DFT results

Within r2SCAN meta-GGA, a neutral missing C atom (site 4 of 4) in monoclinic ordered Ge0.5Si4.5C2 (Cm, no. 8) (42-atom simulation cell) is found to have an electronic DOS in a window of about ±0.4 eV centered on the Fermi energy of 0.161 states/eV per atom.

The (0001) surface plane of ilmenite-type ZnTiO3 (R-3, no. 148) (film thickness 13.8 Å) was studied in DFT (PBEsol), where its calculated energy gap equals 3.09 eV. As measured, bulk ZnTiO3 (R-3) has a band gap of 3.1 eV.

The (11-20) surface plane of rhombohedral Al5P3N2 (R3m, no. 160) (film thickness 3.6 Å) was studied in DFT (PBE), where its IP equals 5.59 eV.

Within DFT-LDA, the (110) surface plane of orthorhombic ZrSnS4 (Imma, no. 74) (film thickness 10.2 Å) is found to have a surface energy σ of 0.47 J m-2.

trigonal YF3 (P-3m1, no. 164) was studied in PET-OMAD-S (machine-learned potential), where its average volume per atom equals 14.4 Å^3/atom. In the lab, YF3 (Pnma) shows a volume of 11.96 Å³/atom (diffraction).

Within DFT (PBE), GaP is found to have an average volume per atom of 20.8 Å^3/atom. When GaP (F-43m) is measured, the volume is 20.24 Å³/atom (diffraction).

A neutral B interstitial in tetragonal Mo3B2 (P4/mbm, no. 127) (B-rich limit, 30-atom supercell) was studied in DFT (PBE), where its energy of formation equals 2.80 eV.

Within r2SCAN meta-GGA, Ti-site Fe in trirutile Li2TiF6 (1 out of 4) (remark: doubtful) is found to have a substitution energy E_sub of 7.55 eV.

The (0001) surface plane of hexagonal Pb3Sn (P63/mmc, no. 194) (film thickness 14.1 Å) was studied in DFT (PBEsol), where its electronic DOS in a window of about ±0.2 eV centered on the Fermi energy equals 0.727 states/eV per atom.

Within DFT (PBEsol), In-site Zn (3-fold site) in rhombohedral GaInO3 (R3, no. 146) (x_Zn = 12.5%) is found to have a maximum site-projected spin moment of 0.094 μ_B.

Pt4Tl2P3I3 (P3m1) was studied in DFT (PBEsol), where its lattice parameter along the a axis equals 7.456 Å, its unit cell dimension c equals 5.716 Å, its mass per unit volume equals 10.03 g/cm^3, its mean NN distance equals 2.541 Å and its average distance d_avg from Tl to the 3 nearest atoms equals 2.914 Å.

The (110) surface plane of W (film thickness 6.8 Å) was studied in DFT (PBE), where its surface energy σ equals 3.34 J m-2. When W (Im-3m) is measured, the mean surface energy is 2.9 J/m².

Within vdW-DF-cx, the (110) surface plane of tetragonal FeCo2Ni (P4/mmm, no. 123) (film thickness 6.9 Å) is found to have a work function of 4.81 eV.

The (11-20) surface plane of rhombohedral Ga5N2P2As (R3m, no. 160) (film thickness 3.6 Å) was studied in DFT (PBE), where its calculated Eg (direct) equals 2.284 eV.

trigonal Ge2Al2S5 (P-3m1, no. 164) was studied in rev-vdW-DF2, where its average volume per atom equals 19.0 Å^3/atom.

Within PET-OMAD-S (machine-learned potential), the (101) surface plane of tetragonal TiH2 (film thickness 7.6 Å) is found to have a surface energy σ of 1.37 J m-2.